Simulation summary

PET-OMAD-S (machine-learned potential) gives C4Si (space group No. 166) a volume of 7.5 Å^3/atom.
PET-MAD-S 1.6+D3(BJ) (machine-learned potential) predicts that InAl2BP4 (space group P3m1) has a volume of 19.3 Å^3/atom.
MACE-MPA-0+D3(BJ) (machine-learned potential) predicts that Ba4Se3S5 (space group P1) has a volume of 30.8 Å^3/atom.
SevenNet-0 (machine-learned potential) predicts that ordered Hf0.25Zr0.25Ti0.5Si2 (space group No. 8) has a volume of 15.6 Å^3/atom.
GGA-PBEsol predicts that Fe2Mn (space group No. 164) (remark: not the ground state) has a volume of 10.1 Å^3/atom.
MACE-MPA-0 (machine-learned potential) gives Ba2SrNb3O9 (space group P-3m1) a volume of 14.1 Å^3/atom.
GFN1-xTB (tight binding) gives ordered Al0.4In0.2Ga0.4P (space group No. 44) a volume of 22.6 Å^3/atom.
GGA-PBE predicts that ordered Cs0.5K0.5Ba2AsBr2 (space group No. 44) has a volume of 40.8 Å^3/atom.
r²SCAN predicts that PbGe3Te4 (space group No. 8) has a volume of 29.9 Å^3/atom.
PET-OMAD-S (machine-learned potential) gives rocksalt LaAs a volume of 28.9 Å^3/atom. Experiment gives it a volume of 28.72 Å³/atom (diffraction).
PET-OMAD-S (machine-learned potential) gives K3Sb (space group No. 194) a volume of 41.7 Å^3/atom. Experiment gives it a volume of 42.02 Å³/atom (diffraction).
GFN1-xTB (tight binding) gives ordered PbSe0.25S0.25Te0.5 (space group No. 10) a volume of 27.2 Å^3/atom.
PET-OMAD-S (machine-learned potential) predicts that ordered PdSi0.5Ge0.5 (space group No. 26) has a volume of 15.2 Å^3/atom.
r²SCAN predicts that In2Al2P3Sb (space group Amm2) has a volume of 25.1 Å^3/atom.
MACE-MPA-0 (machine-learned potential) predicts that YScAl2N4 (space group No. 65) has a volume of 11.2 Å^3/atom.
r²SCAN predicts that cubic InN has a volume of 15.7 Å^3/atom. Measurements on InN (P63mc) find a volume of 15.39 Å³/atom (diffraction).